| formula | space group | system | method | result | experiment |
|---|---|---|---|---|---|
| SnCoVO4 | Imma | - | PBE+U | atomic volume 12.5 Å³/atom | - |
| HfO₈TiZr₂ | P1, no. 1 | - | GW (G0W0 from PBEsol) | theoretical band gap Eg 4.70 eV | - |
| Li₃Sb (lithium antimonide) | Fm3̄m, no. 225 | +2.4% biaxial strain in the (111) plane, other dimensions held | PBE | nearest-neighbor distance averaged over all atoms 2.833 Å; d_min(Li–first shell) 2.830 Å; longest Li–X distance (X = first-shell neighbor) 2.899 Å | - |
| N₈Si₅Sn | R3̄m, no. 166 | - | GFN1-xTB (tight binding) | polycrystalline shear wave velocity 6.047 km s⁻¹; elastic-constant Debye temperature TD 945.8 K | - |
| cubic cesium silver antimony bromide | - | - | PBE | electron effective mass 0.27 m_e | - |
| InPd | Pm3̄m, no. 221 | - | PBEsol | volumetric mass density 10.72 g/cm³; nearest-neighbor distance averaged over all atoms 2.813 Å; length of lattice vector a 3.248 Å; average of the 8 shortest interatomic distances from the In site 2.813 Å | a = 3.246 Å (CsCl type) |
| gallium-I | - | - | PET-OMat-S (machine-learned potential) | softest optical mode frequency at q = 0 (negative if unstable) 62.96 cm-1 | - |
| CdCu₂O₄Sn | P312, no. 149 | - | PBEsol | near-Fermi-level density of states (DOS, window half-width ≈ 0.4 eV) 0.170 states/eV per atom; energy relative to the P3̄m1 ordering -216.3 meV/atom | - |
| Au₂Ba | P6/mmm, no. 191 | - | r2SCAN | formation energy from the elements -0.83 eV atom⁻¹ | - |
| MgO₃Zn₂ | P3m1, no. 156 | at 16 GPa | PBE | atomic volume 11.1 Å³/atom | - |
| cubic sodium tantalate | Pm3̄m, no. 221 | +3% uniaxial strain along [001] | r2SCAN | E_strain 13.96 meV/atom; uniaxial normal stress (compression negative) 11.91 GPa | - |
| Au | Fm-3m | - | LAK | atomic volume 19.3 Å³/atom | volume = 16.88 Å³/atom (293 K, diffraction) |